Calculated properties

| Compound | Space group | System | expt. | Theory | Remark | Result |
|---|---|---|---|---|---|---|
| GeSi13 | R3m | - | - | PET-OMat-S (machine-learned potential) | - | V/N 20.6 Å³/atom |
| CsPbCl3 (cesium lead chloride) | Pm-3m | lattice fixed to that of CsPbBr3 | - | PET-OMat-S (machine-learned potential) | - | lowest q = 0 optical phonon frequency ν_opt (minus sign if imaginary) -80.88 cm-1 |
| InGaAlP3 | P3m1 | -0.75% uniaxial strain along [1-100] | - | PET-OMAD-S (machine-learned potential) | without LO-TO splitting | top zone-centre optical mode 427 cm-1 |
| TiSiC2 | P3m1 | pressurized to 9 GPa | - | LDA | doubtful | hole effective mass (harmonic mean over directions) 1.432 m_e |
| GaS (gallium(II) sulfide) | P63/mmc | initialized in the wurtzite phase | - | PBE+D3(BJ) | - | V/N 21.4 Å³/atom |
| WCoSi | Amm2 | - | - | GGA-PBE | - | calculated bandgap energy 0.00 eV |
| calcite-type sodium nitrate | - | pressurized to 8 GPa | - | HSE06@PBE | - | calculated bandgap energy 5.36 eV |
| ordered Ta0.875Nb0.125C | C2/m | ε_biax = +2% in the (001) plane | - | GGA-PBE | - | length of lattice vector a 21.19 Å; lattice parameter b 3.226 Å; lattice constant c 5.416 Å; ρ_calc 13.12 g cm⁻³; mean nearest-neighbour distance 2.243 Å; shortest Nb–X distance (X in the first shell) 2.261 Å |
| HfTiO4 | P-4m2 | on the lattice of HfZrO4 | - | mBJ | - | calculated minimum direct band gap 3.189 eV |
| InAl2N3 | Cm | ε_biax = +1.6% in the (100) plane | - | PBE+D3 | - | average electron effective mass 0.21 m_e |
| Sc5AlN6 | C2/m | -1% uniaxial strain along [100] | - | GGA-PBE | - | calculated bandgap energy 0.19 eV |
| LaCeBr6 | P-6 | [0001] axis strained uniaxially by +3% | - | MACE-MPA-0 (machine-learned potential) | - | strain-induced change in total energy 2.222 meV atom⁻¹; σ_uniaxial (tensile > 0) 0.759 GPa |
| Bi2Te3 | - | sheet | - | GGA-PBEsol | - | ionization potential (IP) 5.41 eV |
| CsCl-type ruthenium monosilicide | - | lattice fixed to that of RuAl | - | BLYP | - | bulk modulus B 161 GPa |
| ordered W0.5Mo0.5O3 | - | 2D sheet | - | r²SCAN | doubtful | ionization potential (IP) 8.33 eV |
| Zn2NBr | - | 2D sheet, +2% equibiaxial in-plane strain | - | PET-OMat-S (machine-learned potential) | without LO-TO splitting | top zone-centre optical mode 583 cm-1 |
| PbBr2 (lead bromide) | P-3m1 | - | - | LDA (VWN) | doubtful: it includes the strain energy of another functional's geometry | relative energy E_rel vs. the R-3m (form 1) polymorph 0.080 meV atom⁻¹ |
| TiTaRuAl | P4mm | - | - | LDA | - | calculated bandgap energy 0.00 eV |
| θ-Al2Cu | I4/mcm | pressurized to 9 GPa | - | GGA-PBEsol | - | c-axis resistivity scaling figure of merit (ρ_0λ) 6.650 10⁻¹⁶ Ω m² |
| ScPb2TaO6 | Pmm2 | - | - | SevenNet-l3i5 (machine-learned potential) | - | V/N 14.2 Å³/atom |
| SnGeTe2 | - | sheet | - | HSEsol | - | calculated minimum direct band gap 1.230 eV |
| CsCl-type AgZn | - | - | volume 15.72 Å³/atom (diffraction) | GGA-PBE | - | V/N 16.1 Å³/atom |
| SbVSe4 | P-6m2 | [11-20] axis strained uniaxially by -0.5% | - | LDA | - | net magnetization 0.14 μB per atom |
| ordered Al0.5Ga0.5As | P3m1 | - | - | GGA-PBEsol | - | lowest q = 0 optical phonon frequency ν_opt (minus sign if imaginary) 61.91 cm-1 |